DFT results

## Ag1 Cu1 F8 Sr2 (P1̄)
HSE06 results
calculated energy band gap: 3.08 eV

## As3 Au1 Ir4 La2 (P4̄m2)
r²SCAN results
Au 5d orbital occupancy per atom: 9.5
centroid of the occupied Au 5d PDOS (E_F = 0): -5.11 eV
As 4s orbital occupancy per atom: 1.5
centroid of the occupied As 4s PDOS (E_F = 0): -12.39 eV
As 4p orbital occupancy per atom: 3.4
centroid of the occupied As 4p PDOS (E_F = 0): -4.99 eV

## Sr2MgOsO6 (I4/m)
r²SCAN results
mean atomic spin moment of osmium including its induced spin density: 1.98 μB

## Ca2 Cu4 Ga3 Pd1 (P4̄m2)
r²SCAN results
Pd 4d orbital occupancy per atom: 9.5
centroid of the occupied Pd 4d PDOS (E_F = 0): -3.01 eV
Cu 3d orbital occupancy per atom: 9.7
centroid of the occupied Cu 3d PDOS (E_F = 0): -3.23 eV
Ga 4s orbital occupancy per atom: 1.5
centroid of the occupied Ga 4s PDOS (E_F = 0): -6.42 eV

## RbCmSe₂ (R3̄m)
r²SCAN+rVV10 results
size of the spin moment μ_S per curium atom with spin-orbit interaction included: 6.60 μB

## C₃₄H₂₆Co₂N₈O₁₀ (P1̄)
r²SCAN+rVV10 results
total magnetic moment per atom: 0.00 μB/atom

## Ir1 Mg2 Ni3 (R3̄m)
r²SCAN results
magnitude of the Ni quadrupole coupling constant: 5.95 MHz
highest Ni NQR frequency: 3.31 MHz

## Fe6 Ga6 U1 (Immm)
r²SCAN results
total magnetic moment per atom: 0.89 μB/atom
measured: net moment 0.946 μB/atom (at 5 K, by magnetisation, on a single crystal)